1. FeAu2AlO4 [C2/m]: r²SCAN+U volume 12 Å³ per atom
2. Ca2Ni9Ga8 [R-3m]: r²SCAN volume 14 Å³ per atom
3. CuGaO2 [Pna21]: r²SCAN+U volume 12 Å³ per atom; vs experimental value: volume 11.90 Å³/atom (293 K, diffraction)
4. dihafnium sulfide (Hf2S) [P-3m1], spin-unpolarized: r²SCAN volume 19 Å³ per atom
5. NaRh3Ga2 [P6/mmm]: r²SCAN volume 17 Å³ per atom
6. CaCo5O10 [P1]: r²SCAN+U volume 10 Å³ per atom
7. Ag2GaAlTe4 [I-4]: r²SCAN volume 31 Å³ per atom
8. ScCoB4 [Cmmm]: r²SCAN volume 9 Å³ per atom
9. Ag6Ge4Si4BP13 [I-4]: r²SCAN volume 18 Å³ per atom
10. LiSi11B6 [Cmce]: r²SCAN volume 15 Å³ per atom
11. VWSe2S2 [P-6m2]: r²SCAN+rVV10 volume 19 Å³ per atom
12. HfGeTe4 [Pmn2_1]: rev-vdW-DF2 volume 32 Å³ per atom; vs experimental value: HfGeTe4 (Cmc21): volume 29.03 Å³/atom (290 K, diffraction)
13. BaLa2O2F4 [I4/mmm]: r²SCAN volume 17 Å³ per atom
14. FePdS [P2_1/m]: r²SCAN volume 14 Å³ per atom
15. CeCmO4 [P4/nmm]: r²SCAN volume 13 Å³ per atom
16. Be6SiO8 [I-42m]: r²SCAN volume 8 Å³ per atom
17. rock-salt vanadium carbide: r²SCAN volume 9 Å³ per atom; vs experimental value: volume 9.14 Å³/atom (diffraction)
18. Li6Zn2In4Ga8Se12S5 [P-3m1]: r²SCAN+rVV10 volume 23 Å³ per atom
19. Mg2AlTi9N12 [P-3m1]: r²SCAN volume 9 Å³ per atom
20. Pt2AgCd [I4/mmm]: r²SCAN volume 17 Å³ per atom
21. Ge3P5 [C2/m]: HSE06 volume 25 Å³ per atom
22. KHgI3 [Pna21]: r²SCAN+rVV10 volume 41 Å³ per atom; vs experimental value: volume 46.80 Å³/atom (diffraction)
23. Cs2NaPt3IrTe6 [R-3m]: r²SCAN+rVV10 volume 30 Å³ per atom
24. Ga4Al2Sb5As [P3m1]: r²SCAN+rVV10 volume 28 Å³ per atom
25. La3YCr4O16 [P1]: r²SCAN+U volume 13 Å³ per atom
26. Sc4N3 [R-3m]: r²SCAN volume 13 Å³ per atom
27. GaAl2Si2C2N3 [Imm2]: r²SCAN volume 11 Å³ per atom
28. Cs2Bi2V2MoO12 [Cc]: r²SCAN volume 18 Å³ per atom
29. BaW6Br3Cl11 [R3]: r²SCAN volume 31 Å³ per atom
30. CsPbAs [P63mc]: r²SCAN+rVV10 volume 37 Å³ per atom
31. Ti3Sn [Cmcm]: r²SCAN volume 18 Å³ per atom
32. Pt3Ag2CdH2 [P4/mmm]: PBEsol volume 13 Å³ per atom